First-principles data

crystal & symmetry & system & functional & remark & result & measured \\
\hline
Cs$_{3}$Pb$_{2}$F$_{11}$ & I4/mmm & - & GGA-PBEsol & - & computed band gap 3.38 eV & - \\
BaGa$_{2}$Se$_{4}$ & Cccm & - & HSE06 & - & computed smallest direct gap 2.96 eV & - \\
KH$_{4}$Cl$_{5}$ & P4/nbm & - & r2SCAN+rVV10 & - & formation energy -0.96 eV atom⁻¹ & - \\
URhC2 & Pmmn & - & r²SCAN & - & atomic volume 12.7 A^3/atom & - \\
CsReI2Cl2 & C2/c & - & r²SCAN & - & atomic volume 38.4 A^3/atom & - \\
Cs2InCrCl6 & Fm-3m & - & r2SCAN+U & - & formation energy -1.73 eV atom⁻¹ & - \\
Bi$_{2}$Se$_{2}$ICl & P2$_{1}$/m & - & r2SCAN+D3 & - & magnetic moment 0.00 Bohr magnetons per atom & - \\
BeAl2SeS3 & Pnma & - & r2SCANh & - & formation energy -1.21 eV atom⁻¹ & - \\
TmHg & Pm-3m & - & GGA-PBE & 4f moments left out & magnetic moment 0.00 Bohr magnetons per atom & - \\
Li$_{2}$MgSnS$_{4}$ & I-4 & - & HSE06 with spin-orbit coupling & - & minimum direct gap minus fundamental gap from HSE06 with spin-orbit coupling 0.00 eV; decrease in the HSE06 bandgap on including SOC 0.02 eV & - \\
GdMg$_{4}$Tl$_{3}$ & Amm2 & - & r²SCAN & - & largest site-resolved magnetic moment 7.44 Bohr magnetons; μ$_{0M}$ 0.00 T; unsigned degree of spin polarisation at E$_{F}$ 0.0 %; energetic preference for ferromagnetism over the lowest-lying alternative ordering -88 meV per magnetic atom & - \\
anatase HfO$_{2}$ & - & no spin & GGA-PBE & - & atomic volume 14.3 A^3/atom & HfO2 (P21/c): volume = 11.53 Å³/atom (diffraction) \\
RbTl$_{4}$F$_{5}$ & I4/m & - & HSEsol & - & computed smallest direct gap 3.61 eV; crystallographic density D$_{x}$ 7.75 g/cm3; decomposition energy (negative if stable) 55 meV/atom & - \\
CsCoO$_{2}$ & C2/c & - & r2SCAN+U & - & atomic volume 19.3 A^3/atom & - \\
BaCu$_{2}$P$_{4}$ & I4/mmm & - & GGA-PBE & - & bulk modulus 78 GPa & - \\
Sr$_{2}$PdH$_{4}$ & Pnma & - & r2SCANh & - & magnetic moment 0.00 Bohr magnetons per atom & - \\
Co$_{8}$H & P-3m1 & - & r²SCAN & - & crystallographic density D$_{x}$ 9.00 g/cm3; E$_{coh}$ per atom 4.42 eV atom⁻¹; total density of states (TDOS) at E$_{F}$ 0.627 per eV per atom & - \\
V6Sn2N & P-3m1 & - & the learned potential PET-OMATPES, at its own relaxed structure and not DFT's & - & equilibrium volume predicted by a machine-learned interatomic potential 14.01 A^3/atom; MLIP formation energy (MLIP-relaxed structures) -0.420 eV atom⁻¹; energy relative to competing phases from a machine-learning potential at its own optimized geometries -13 meV/atom & - \\
IrO$_{2}$ & Pa-3 & - & r²SCAN & - & largest site-resolved magnetic moment 0.28 Bohr magnetons; μ$_{0M}$ 0.25 T; unsigned degree of spin polarisation at E$_{F}$ 22 %; energetic preference for ferromagnetism over the lowest-lying alternative ordering 12 meV per magnetic atom & - \\
Mn2F5 & P-1 & - & r2SCAN+U & - & largest site-resolved magnetic moment 4.11 Bohr magnetons; μ$_{0M}$ 0.00 T; energetic preference for ferromagnetism over the lowest-lying alternative ordering -6 meV per magnetic atom & - \\
Be$_{4}$TeSe$_{3}$ & I-42m & - & HSEsol & - & magnetic moment 0.00 Bohr magnetons per atom & - \\
YMnSi & P4/nmm & - & r²SCAN & - & crystallographic density D$_{x}$ 4.93 g/cm3; decomposition energy (negative if stable) -22 meV/atom; E$_{coh}$ per atom 4.68 eV atom⁻¹; total density of states (TDOS) at E$_{F}$ 0.38 per eV per atom & - \\
LiLa$_{2}$CoO$_{6}$ & R-3 & double counting: following, kelvin: 600 & PBEsol+DMFT at 600 K, paramagnetic & - & PM-phase electronic gap within DMFT 0.4 eV; largest dynamically screened local magnetic moment along a single axis in the paramagnetic phase (DMFT) 1.9 Bohr magnetons; largest DMFT instantaneous on-site magnetic moment (z component) 2.24 Bohr magnetons & - \\
PtGaAl & R-3m & - & r²SCAN & - & crystallographic density D$_{x}$ 9.36 g/cm3; decomposition energy (negative if stable) 4 meV/atom; E$_{coh}$ per atom 4.84 eV atom⁻¹; total density of states (TDOS) at E$_{F}$ 0.36 per eV per atom & - \\
CsAuSe & Cmcm & - & HSEsol & - & magnetic moment 0.00 Bohr magnetons per atom & - \\
LiPb$_{2}$TcO$_{5}$ & I4mm & - & HSE06 & - & computed smallest direct gap 2.46 eV & - \\
GdHfTeI5 & P1 & - & r²SCAN & - & computed smallest direct gap 1.99 eV & - \\
Na$_{2}$Cu$_{2}$ZrS$_{4}$ & C2/m & - & r2SCAN+rVV10 & - & atomic volume 18.2 A^3/atom & - \\
CuO & P4$_{2}$/mmc & - & r2SCAN+rVV10 & - & crystallographic density D$_{x}$ 6.20 g/cm3; decomposition energy (negative if stable) 10 meV/atom; E$_{coh}$ per atom 4.28 eV atom⁻¹ & CuO (C2/c): cohesive energy = 744.8 kJ/mol (standard enthalpy of atomisation at 298 K); CuO (tenorite, C2/c): density = 6.508 g/cm³ (299 K) \\
Hg$_{2}$FeWO$_{6}$ & C2/m & - & r2SCAN+U & - & atomic volume 17.5 A^3/atom & - \\
Cs$_{3}$LiPb$_{4}$ & Pmn2$_{1}$ & - & r²SCAN & - & computed band gap 0.75 eV & - \\
Rb2OsO5 & I4mm & - & GGA-PBE & - & atomic volume 21.9 A^3/atom & - \\